Computed values

At the r2SCANh level, neutral Heᵢ in UCaLiF₈ (I4̄) (33-atom supercell) shows a theoretical energy separation between the highest filled and lowest empty states of 2.457 eV, a net spin magnetisation per cell of 3 μB and a largest local magnetic moment (spin contribution) of 0.862 μB.

At the r²SCAN level, In₈AlAs₉ (Cm) (middle dopant pair) shows an E(pair) − E(isolated defects) of -0.053 eV.

According to HSE, C substituting for B (next to 2 B) in Mo3NiB3 (Cmcm) (1 in 18) has a density of electronic states g(E) within roughly 0.4 eV on either side of the Fermi level of 0.276 states/eV per atom.

According to r²SCAN, the (100) surface of NbPt6Ni2 (C2/m) (5.5 Å film) has an average nearest-neighbor distance ⟨dNN⟩ of 2.582 angstrom, a geometric slab thickness excluding atomic radii of 4.386 angstrom and a separation of the closest pair of atoms of 2.490 angstrom.

At the HISS level, Ga₃In₂PAs₄ (Cm) shows a theoretical width of the largest electronic gap close to EF of 1.315 eV and a theoretical energy separation between the highest filled and lowest empty states of 1.315 eV.

According to GGA-PBEsol, the (100) surface of Al₃Ru₄Mo (I4/mmm) (6.4 Å thin film) has a surface energy σ of 2.72 J/m^2.

At the GGA-PBEsol level, the (100) surface of tetragonal double perovskite WZnSr₂O₆ (11.1 Å thin film) shows an electron affinity χ of 3.25 eV.

At the r²SCAN level, the (100) surface of GaAu₂MgBa (I4̄m2) (6.6 Å thin film) shows a surface energy σ of 0.79 J/m^2.

At the GGA-PBEsol level, the (110) surface of BaCuBi (I41md) (5.0 Å film) shows an ionisation energy of 3.52 eV.

At the HSEsol level, a two-dimensional crystal of AcFBrI (R3m) (3-layer) (remark: doubtful) shows an ionisation energy of 7.15 eV.

According to HSE, N substituting for O in a sheet of CrOCl (12.5% N) has a theoretical width of the largest electronic gap close to EF of 1.765 eV, a theoretical energy separation between the highest filled and lowest empty states of 1.506 eV, a net spin magnetisation per cell of 23 μB and a largest local magnetic moment (spin contribution) of 2.910 μB.

According to HSE03, neutral V(Au) in Au₂Pd₇ (P3̄1m) (27-atom supercell) has a density of electronic states g(E) within roughly 0.4 eV on either side of the Fermi level of 1.154 states/eV per atom.

According to r²SCAN, the (101̄0) surface of AlYSi (P6̄2m) (18.1 Å thin film) has a surface energy σ of 1.23 J/m^2.

According to GGA-PBEsol, the (010) surface of Zn₃Hg₂S₄Se (Cm) (7.9 Å thin film) has a surface energy σ of 0.35 J/m^2.

At the LDA level, Rb₂PoCl₆ (I4/m) (remark: doubtful) shows a harmonic mean of the directional hole effective masses of 2.646 m_0.

At the r²SCAN level, neutral V(Sn) in Sn₃La₄ (I4̄3d) (supercell of 28 atoms, under tin-rich conditions) shows a formation enthalpy of 3.20 eV.

At the r2SCAN+rVV10 level, Si(As) (site 1 of 6) in Ga₅In₂PAs₆ (Cm) (1 of 18 replaced) (remark: doubtful) shows a substitutional energy of 1.47 eV.

According to LDA, neutral V(Br) (site 1 of 6) in Ag₃RbBr₆ (P1) (30-atom cell, μi = μi(pure element)) (remark: doubtful: it includes the strain energy of another functional's geometry) has a formation enthalpy of 1.62 eV.

According to r²SCAN, a neutral Al vacancy (next to 2 Al and 3 Ni) in Y3NiAl3 (P-1) (28-atom cell) has an average nearest-neighbor outward relaxation at the defect site of 0.029 angstrom and a displacement d_max of the most displaced host atom of 0.251 angstrom.

At the HSE level, BaVAsO6 (P312) shows a volume of 13.6 Å3/atom.

At the GGA-PBEsol level, AlRhCoTi (I4̄m2) shows a density of electronic states g(E) within roughly 0.4 eV on either side of the Fermi level of 0.658 states/eV per atom, a spin polarization near the Fermi level of 24.84 %, a VRH shear modulus G of 71.45 GPa, a VRH Young's modulus of 191.2 GPa, a largest local magnetic moment (spin contribution) of 0.700 μB and a Hill-averaged Poisson ratio of 0.338.

According to HSE, neutral V(H) in HInO₂ (P2₁3) (64-atom supercell) has a theoretical width of the largest electronic gap close to EF of 2.898 eV, a theoretical energy separation between the highest filled and lowest empty states of 2.898 eV, a net spin magnetisation per cell of 1 μB and a largest local magnetic moment (spin contribution) of 0.619 μB. Experiment gives HInO2 (Pmn21) an optical gap of 3.7 eV (at an unstated temperature, by diffuse reflectance, on a powder).

At the GGA-PBEsol level, neutral V(P) in GaNi₇P₂ (I4/mmm) (50-atom supercell) shows a density of electronic states g(E) within roughly 0.4 eV on either side of the Fermi level of 0.576 states/eV per atom.

According to HSE12s, NbWRuCo5 (Pmm2) has a density of electronic states g(E) within roughly 0.4 eV on either side of the Fermi level of 0.324 states/eV per atom.

According to PET-OMAD-S (machine-learned potential), AgCuSiSSe₂ (P2₁) has a formation energy from the elements of -0.30 eV atom⁻¹.

At the r2SCAN+rVV10 level, Sn₂Ni (Pnma) shows a density of electronic states g(E) within roughly 0.4 eV on either side of the Fermi level of 0.461 states/eV per atom.

At the GGA-PBEsol level, the (010) surface of InAl2N3 (Cc) (9.7 Å film) shows a surface energy σ of 1.98 J/m^2.

At the r2SCAN+rVV10 level, the (100) surface of W2CoPt (I4/mmm) (3.8 Å film) shows a surface energy σ of 3.30 J/m^2.

At the HSE level, the (101) surface of Nb2PdSi2 (P4/mbm) (12.7 Å film) (remark: doubtful: it includes the strain energy of another functional's geometry) shows a surface energy σ of 2.46 J/m^2.

According to r²SCAN, Pt₂La₂Ca (P4/mbm) has a unit-cell parameter a of 8.040 angstrom, a unit-cell parameter c of 4.107 angstrom, a mass per unit volume of 8.857 g/cm³, an average nearest-neighbor distance ⟨dNN⟩ of 3.081 angstrom and a separation of the closest pair of atoms of 3.074 angstrom.

According to r²SCAN, a neutral Cu vacancy (site 1 of 3) in Sr2LaCu9 (C2/m) (36-atom cell) has an average nearest-neighbor outward relaxation at the defect site of 0.099 angstrom and a displacement d_max of the most displaced host atom of 0.114 angstrom.

At the BLYP level, the (112̄0) surface of CuAu (R3̄m) (12.7 Å thin film) (remark: doubtful: it includes the strain energy of another functional's geometry) shows a surface energy σ of 0.92 J/m^2.